First-principles data

moganite (silica) by rigid-ion Morse (force field) (remark: doubtful) => volume per atom 12.1 Å^3/atom; vs expt.: volume = 12.67 Å³/atom (298 K, diffraction)
SrNb3O6 (space group R3m) by SevenNet-0 (machine-learned potential) => volume per atom 12.5 Å^3/atom
K4PtNiH4 (space group P4/mmm) by PBEsol => volume per atom 19.4 Å^3/atom
aluminum tantalate (space group Cmc21) by r2SCAN+rVV10 => volume per atom 11.7 Å^3/atom; vs expt.: AlTaO4 (C2/m): volume = 11.73 Å³/atom (diffraction)
In2TeSe (space group R3m) by MACE-MPA-0+D3(BJ) (machine-learned potential) => volume per atom 32.6 Å^3/atom
alpha-tungsten(VI) oxide (space group P4/nmm) by PBEsol => volume per atom 13.9 Å^3/atom; vs expt.: volume = 13.83 Å³/atom (diffraction)
TaNbW2CN3 (space group P4mm) by PET-OMAD-S (machine-learned potential) => volume per atom 10.4 Å^3/atom
Ba2ZnS3 (space group Pnma) by PET-MAD-S 1.6+D3(BJ) (machine-learned potential) => volume per atom 26.3 Å^3/atom; vs expt.: volume = 26.74 Å³/atom (diffraction)
Ca2CrMoO8 (space group I-4m2) by MACE-MPA-0 (machine-learned potential) => volume per atom 14.9 Å^3/atom
MgCdSe2 (space group I-42d) by MACE-MPA-0 (machine-learned potential) => volume per atom 28.6 Å^3/atom
GaBAl6N8 (space group F-43m) by PBEsol => volume per atom 10.0 Å^3/atom
LaY2AlO6 (space group Cmc21) by SevenNet-0 (machine-learned potential) => volume per atom 14.2 Å^3/atom